Simulation summary

Crystal & Symmetry & Case & Functional & Result & expt. \\
\hline
CuAl2O4 & I41/amd & Si substituting for Al, 1 in 8 & DFT-PBEsol & lattice constant a 5.702 Å; lattice constant c 8.060 Å; mean distance from the doped site to its 6 nearest neighbours 1.809 Å; change in volume per atom -0.615 % & - \\
Mn-Co compound Mn$_{5}$Co$_{2}$ & C2/c, #15 & - & DFT-PBEsol & lattice constant a 10.70 Å; lattice constant b 4.261 Å; lattice constant c 6.241 Å; density 9.191 g/cm³; mean distance to the nearest neighbour 2.367 Å; β of the conventional cell 94.33 ° & - \\
Ba-Sr-Pt compound BaSrPt & F$\bar{4}$3m, #216 & - & DFT-r2SCAN & lattice constant a 7.530 Å & - \\
antiperovskite CCo$_{3}$Mg & Pm$\bar{3}$m, #221 & - & DFT-r2SCAN & lattice constant a 3.754 Å & a = 3.802 Å (powder X-ray diffraction) \\
Co-Pt compound CoPt$_{5}$ & Amm2, #38 & Ni atom occupying a Pt lattice site (site 3 of 5), 1 in 30 & DFT-PBEsol & lattice constant a 4.522 Å; lattice constant b 2.712 Å; lattice constant c 14.09 Å; mean distance from the doped site to its 12 nearest neighbours 2.680 Å; change in volume per atom -0.888 % & - \\
Zr-Co-Ga compound Zr$_{6}$CoGa$_{2}$ & P$\bar{6}$2m, #189 & Ta atom occupying a Zr lattice site (14-fold site), 16.7% Ta & DFT-r2SCAN & lattice constant a 7.726 Å; lattice constant c 3.345 Å; mean distance from the doped site to its 2 nearest neighbours 2.486 Å; change in volume per atom -2.943 % & - \\
Ti-Cu compound Ti$_{3}$Cu$_{4}$ & I4/mmm, #139 & Bi atom occupying a Ti lattice site (10-fold site), 1 in 15 & DFT-r2SCAN & lattice constant a 3.118 Å; lattice constant c 20.12 Å; mean distance from the doped site to its 10 nearest neighbours 2.792 Å; change in volume per atom 1.961 % & - \\
Rh-Ag-In compound Rh$_{5}$AgIn$_{4}$ & P4/mmm, #123 & - & DFT-r2SCAN & lattice constant a 3.199 Å; lattice constant c 15.90 Å; density 11.04 g/cm³; mean distance to the nearest neighbour 2.733 Å; shortest distance between two atoms 2.691 Å & - \\
CaPtAl & Pbcm & - & DFT-r2SCAN & lattice constant a 5.859 Å; lattice constant b 7.519 Å; lattice constant c 5.663 Å; density 6.979 g/cm³; mean distance to the nearest neighbour 2.682 Å; shortest distance between two atoms 2.526 Å & - \\
Ca3Ga2P4 & C2/c & Pb substituting for Ga, 12.5% Pb & DFT-r2SCAN & lattice constant a 12.64 Å; lattice constant b 9.915 Å; lattice constant c 6.582 Å; mean distance from the doped site to its 4 nearest neighbours 2.679 Å; change in volume per atom 2.833 % & - \\
Tb-Pd-In compound Tb$_{2}$Pd$_{2}$In & P4/mbm, #127 & - & DFT-PBEsol & lattice constant a 7.598 Å; lattice constant c 3.693 Å; density 10.05 g/cm³; mean distance to the nearest neighbour 2.833 Å; shortest distance between two atoms 2.772 Å & a = 7.67, c = 3.72 Å (neutron diffraction) \\
ordered Ta$_{0.25}$Nb$_{0.75}$N & Pmm2, #25 & - & DFT-r2SCAN & lattice constant a 2.966 Å; lattice constant b 5.595 Å; lattice constant c 5.136 Å & - \\
lanthanum cobalt boride (La$_{2}$Co$_{5}$B$_{4}$) & Fmmm, #69 & Rh atom occupying a Co lattice site (site 2 of 3), 1 in 15 & DFT-r2SCAN & lattice constant a 5.189 Å; lattice constant b 9.625 Å; lattice constant c 10.67 Å; mean distance from the doped site to its 4 nearest neighbours 2.128 Å; change in volume per atom 1.231 % & - \\
PtCu2 & I41/amd & - & DFT-r2SCAN & lattice constant a 3.709 Å; lattice constant c 22.40 Å; density 13.89 g/cm³; mean distance to the nearest neighbour 2.588 Å; shortest distance between two atoms 2.581 Å & - \\
lead tin sulfide (Pb$_{3}$SnS$_{4}$) & C2/m, #12 & - & DFT-r2SCAN & lattice constant a 13.92 Å; lattice constant b 4.197 Å; lattice constant c 7.273 Å; density 6.896 g/cm³; mean distance to the nearest neighbour 2.941 Å; β of the conventional cell 100.0 ° & - \\
Mg$_{2}$S$_{2}$SeZn & Cmc2$_{1}$, #36 & Ga atom occupying a Zn lattice site, 1 in 8 & DFT-HSE06 & lattice constant a 12.08 Å; lattice constant b 7.009 Å; lattice constant c 6.548 Å; mean distance from the doped site to its 4 nearest neighbours 2.548 Å; change in volume per atom 0.879 % & - \\